DFT results

Task: estimate the GGA-PBEsol result for ZrSiO4 (space group P63mc, hexagonal).
Answer: volume per atom 23.4 Å^3/atom
Experiment gives ZrSiO4 (I41/amd) a volume of 10.90 Å³/atom (diffraction).

Task: estimate the GGA-PBE result for Na2TaNbO6 (space group R3, rhombohedral) (+1% biaxial strain in the (0001) plane).
Answer: volume per atom 12.4 Å^3/atom

Q: What does GGA-PBEsol give for AgCu5Sn2 (space group Pmm2)?
A: The volume per atom is 14.6 Å^3/atom.

Task: estimate the PET-OMat-S (machine-learned potential) result for HfZrNbN3 (space group P-3m1, trigonal) (P-3m1 order with 0% unlike pairs).
Answer: volume per atom 11.6 Å^3/atom

Task: estimate the r2SCAN+D3(BJ) result for α-Bi2SeO5 (space group Aem2) (-1.5% biaxial strain in the (100) plane).
Answer: volume per atom 15.5 Å^3/atom
In experiments on unstrained Bi2SeO5 (Aem2), the volume is 15.91 Å³/atom (293 K, diffraction).

Q: What does r²SCAN give for Pb2Se2VO8Cl (space group P21, monoclinic) (at 2 GPa)?
A: The volume per atom is 15.2 Å^3/atom.
Experiment gives Pb2Se2VO8Cl (P21) at ambient pressure a volume of 15.75 Å³/atom (293 K, diffraction).

Task: estimate the GGA-PBE result for TaSi4C5 (space group P3m1).
Answer: volume per atom 11.4 Å^3/atom

Task: estimate the r2SCAN+D3(BJ) result for Li2O (space group Fm-3m, cubic) (+1.2% biaxial strain in the (001) plane).
Answer: volume per atom 8.2 Å^3/atom
In experiments on unstrained Li2O (Fm-3m), the volume is 8.26 Å³/atom (diffraction).

Q: What does WC give for Ta2NbC3 (space group P-3m1, trigonal)?
A: The volume per atom is 11.0 Å^3/atom.

Q: What does GGA-PBEsol give for rock-salt TiC (space group Fm-3m, cubic)?
A: The volume per atom is 9.9 Å^3/atom.
In the lab, TiC (Fm-3m) shows a volume of 10.13 Å³/atom (diffraction).

Q: What does MACE-MPA-0 (machine-learned potential) give for Mo2MnSi (space group Fm-3m, cubic) (remark: not the ground state)?
A: The volume per atom is 13.4 Å^3/atom.

Q: What does GFN1-xTB (tight binding) give for SiC (space group Pmma, orthorhombic) (at 4 GPa)?
A: The volume per atom is 11.2 Å^3/atom.
When SiC (R3m) at ambient pressure is measured, the volume is 10.33 Å³/atom (diffraction).